Simulation summary

compound	symmetry	system	lab value	theory	remark	result
SrSnO3	Imma	-1.5% biaxial strain in the (001) plane	-	rigid-ion Morse (force field)	-	strain energy per atom 5.595 meV atom⁻¹; half-trace of the in-plane stress tensor (compression negative) -4.558 GPa
MoWGeSi3	P4mm, No. 99	(001) plane strained biaxially by +1.2%	-	LAK	doubtful	density of states within about 0.4 eV of the Fermi energy 0.099 states/eV per atom
AuCsO	Cmcm, No. 63	-	-	PBEsol	-	mean clamped-ion dielectric constant 4.016; zero-frequency electronic refractive index (directional average) 2.004
AgLi2Sb	Cmcm, No. 63	-	-	PBEsol+D3	without LO-TO splitting	top zone-centre optical mode 440 cm^-1
Y2O3	R-3c, No. 167	(11-20) plane strained biaxially by -1.6%	unstrained Y2O3 (Ia-3): band gap = 5.7 eV	WC	-	computed energy band gap 4.30 eV
Al2GaAs3	P3m1, No. 156	uniaxial [1-100] strain of +1.6%, laterally clamped	-	LDA	-	mh* (harmonic average over directions) 0.164 m0; strain energy per atom 2.451 meV atom⁻¹; uniaxial normal stress (compression negative) 2.183 GPa
LaB6	Pm-3m, No. 221	-	formation enthalpy = -400.4 kJ/mol (298 K, solution calorimetry in Pt)	PBEsol	-	formation energy -0.56 eV per atom
Fe7Co	Cmmm	-	-	MACE-MPA-0 (machine-learned potential)	-	formation energy -0.01 eV per atom
RuCo2PtSi4	R-3m	-	-	SevenNet-0 (machine-learned potential)	doubtful: it relaxed to a cell whose proportions differ from the given one's by over 8%	elastic constant C44 37.38 GPa
MnTe	P6_3/mmc, No. 194	+1.5% equibiaxial strain in (11-20), other strain components zero	-	PBEsol	-	magnetic moment per atom 0.00 Bohr magnetons per atom
CaCu5-type SrCu5	P6/mmm	+3% biaxial strain in the (0001) plane	unstrained SrCu5 (P6/mmm): a = 5.261, c = 4.058 Å (diffraction)	r2SCAN	-	unit-cell edge length a 5.401 Å; unit-cell edge length c 3.866 Å; density 6.891 g/cm3; average nearest-neighbour interatomic distance 2.589 Å; shortest center-to-vertex distance in the Cu coordination polyhedron 2.484 Å; maximum first-shell bond length around copper 2.701 Å
Ga6AlYN8	C2/m, No. 12	-	-	r2SCAN	-	computed minimum direct band gap 0.680 eV
Pb4Pt4YLa	P4mm, No. 99	-	-	PBEsol	-	formation energy -0.44 eV per atom
CuLi2N	P3m1, No. 156	uniaxial [11-20] strain of +4.5%	-	PBEsol	-	average Poisson strain -0.820 %
Sb3AlAs4	Pmm2, No. 25	-	-	PBEsol	-	formation energy -0.02 eV per atom
Zr2SrBaO6	Fm-3m, No. 225	-	-	PBEsol	-	formation energy -3.39 eV per atom
CoFeMg3O6	R-3c, No. 167	-	-	PBE+U	-	volume per atom 10.1 Å^3/atom
PtRu5NbTa	Pmm2, No. 25	(001) plane strained biaxially by -3%	-	PBEsol	-	volume per atom 14.1 Å^3/atom
InAlP2	P3m1	-	-	PBE	without LO-TO splitting	top zone-centre optical mode 401 cm^-1
MnLi2Cl4	Fmmm, No. 69	(001) plane strained biaxially by +3%	-	PBE	-	volume per atom 20.4 Å^3/atom
NbBiTe4	P-6m2, No. 187	-	-	r²SCAN+rVV10	-	density of states within about 0.2 eV of the Fermi energy 0.835 states/eV per atom
BiCsO3	Pm-3m, No. 221	-	-	PBEsol	-	volume per atom 16.4 Å^3/atom
SnSi7	P-4m2	-	-	PBE	-	elastic constant C33 134.3 GPa; elastic constant C44 63.60 GPa; Poisson's ratio from the Hill-averaged bulk and shear moduli 0.223; Vickers hardness predicted by an empirical model 8.152 GPa; longitudinal acoustic velocity (polycrystalline average) 7.146 km/s; transverse sound velocity vt of the polycrystalline aggregate 4.269 km/s
NbWIr6	P-6m2	+2% uniaxial strain along [0001]	-	revPBE	-	density of states within about 0.2 eV of the Fermi energy 0.473 states/eV per atom